Compound; Symmetry; Case; Method; Remark; Result; measured
Sc2GeTe4; I-4m2; -; r2SCAN; -; formation energy -0.94 eV/atom; -
RbAgC2N2; R-3m; -; r2SCAN; -; mean electron effective mass 0.91 m_e; -
Ba6IrO; P-31m; -; r2SCAN+rVV10; -; formation energy -0.73 eV/atom; -
CaPdAuGa2; I-4m2; at 2.5 GPa; MACE-MPA-0 (machine-learned potential); -; volume 19.7 Å³/atom; -
m-zirconium dioxide; -; +4.5% shear deformation between [100] and [010]; HLE17; -; calculated band gap 4.03 eV; unstrained ZrO2 (P21/c): band gap 5.5 eV
MgTi3N; Pm-3m; -; r2SCAN; -; bulk modulus 149 GPa; -
montroydite (mercury(II) oxide); Pnma; -; r2SCAN+rVV10; -; volume 16.1 Å³/atom; volume 16.07 Å³/atom (diffraction)
Nb2CS2; R-3m; +1.6% [11-20] uniaxial strain, lateral dimensions fixed; rev-vdW-DF2; -; "density of states within about 0.2 eV of the Fermi level 0.329 states/eV per atom; energy relative to the unstrained cell 3.272 meV/atom; uniaxial stress, positive in tension 4.184 GPa"; -
BaMn2As2O; P4/mmm; UUD spin structure; r2SCAN; -; net magnetic moment 0.41 μB/atom; -
Ta7Cr; I4/mmm; in the unit cell of V7Cr; r2SCAN+rVV10; -; density of states within about 0.2 eV of the Fermi level 0.822 states/eV per atom; -
CaPdCuGa2; I-4m2; at 7.5 GPa; vdW-DF3-opt1; -; calculated band gap 0.00 eV; -
MgTiRh4Zn2; I-4m2; -; HSE06; doubtful: it includes the strain energy of another functional's geometry; formation energy -0.81 eV/atom; -
silver gallium oxide (AgGaO2); Pna21; -; r2SCAN; -; longest distance from Ga to its first shell of neighbours 1.853 Å; -
yttrium scandate (YScO3); Pmn21; -; TPSS; doubtful: it includes the strain energy of another functional's geometry; formation energy -3.51 eV/atom; -
molybdenum diarsenide (MoAs2); Cmc21; at 6 GPa; r2SCAN; -; "lattice constant a 3.232 Å; lattice constant b 11.65 Å; lattice constant c 5.252 Å; density 8.254 g/cm³; mean distance to the nearest neighbour 2.440 Å; shortest distance from As to its first shell of neighbours 2.379 Å"; -
Ca2OS; Pmmn; -; mTASK; -; calculated band gap 4.41 eV; -